Simulation summary

Ag2BeSiSe4 (I-4, No. 82), Te_Se defect, 1 in 16
functional: M06-SX
theoretical largest energy gap near the Fermi level: 2.593 eV
theoretical gap between the highest occupied and lowest unoccupied levels: 2.593 eV

Pb7S2Se2Te3 (C2/m, No. 12)
functional: HSE06
theoretical largest energy gap near the Fermi level: 0.926 eV
theoretical gap between the highest occupied and lowest unoccupied levels: 0.926 eV

15R-ZnS, Nb_Zn defect (site 4 of 5), 6.67% Nb
functional: B3PW91
theoretical largest energy gap near the Fermi level: 1.217 eV
net spin magnetisation per cell: 3 μB
maximum spin magnetic moment on a single atom: 1.864 μB
measured: undoped ZnS (F-43m): band gap = 3.7 eV (295 K, optical transmission)

tetragonal ordered Rb0.5Na0.5TaO3 (#123), substitutional K impurity at the Rb site, 1 in 4
functional: DD-RSH-CAM
theoretical largest energy gap near the Fermi level: 4.262 eV
theoretical gap between the highest occupied and lowest unoccupied levels: 4.262 eV

NaCNS (Pnma), Cl substituting for S, 1 in 8
functional: HSE12s
theoretical largest energy gap near the Fermi level: 2.809 eV
theoretical gap between the highest occupied and lowest unoccupied levels: 2.677 eV
net spin magnetisation per cell: 1 μB
maximum spin magnetic moment on a single atom: 0.363 μB

AlIn4P3As2 (Cm, No. 8)
functional: PBEsol
theoretical largest energy gap near the Fermi level: 0.545 eV
theoretical gap between the highest occupied and lowest unoccupied levels: 0.545 eV

Hg4MgSTe4 (Imm2, No. 44), neutral S_Te defect (site 1 of 4), 50-atom cell
functional: HSE06
theoretical largest energy gap near the Fermi level: 0.263 eV
theoretical gap between the highest occupied and lowest unoccupied levels: 0.263 eV

K2H2AlOF5 (Cmcm, No. 63), Ge_Al defect, 1 in 4
functional: LDA
theoretical largest energy gap near the Fermi level: 3.006 eV
theoretical gap between the highest occupied and lowest unoccupied levels: 0.419 eV

IrKS2 (R3m, No. 160), Se_S defect (site 1 of 2), 1 in 14
functional: r²SCAN
theoretical largest energy gap near the Fermi level: 1.475 eV
theoretical gap between the highest occupied and lowest unoccupied levels: 1.475 eV

SnPb7S6Se2 (P-1, No. 2), Cu_Pb defect (next to 5 S and 1 Se), 1 in 14
functional: HSE06
remark: doubtful: the cells may differ in a second way, such as a distortion that only some of them made, so their differences needn't come from the stated change
theoretical largest energy gap near the Fermi level: 0.672 eV
theoretical gap between the highest occupied and lowest unoccupied levels: 0.000 eV

AlGa2In3N6 (R3, No. 146)
functional: LDA
theoretical largest energy gap near the Fermi level: 0.603 eV
theoretical gap between the highest occupied and lowest unoccupied levels: 0.603 eV

V2Ca3O8 (C2/m, No. 12), Pt_V defect, 1 in 8
functional: HSE06
theoretical largest energy gap near the Fermi level: 2.114 eV
theoretical gap between the highest occupied and lowest unoccupied levels: 2.114 eV
net spin magnetisation per cell: 3 μB
maximum spin magnetic moment on a single atom: 1.037 μB
measured: undoped V2Ca3O8 (R3c): band gap = 3.55 eV (powder, UV-vis diffuse reflectance)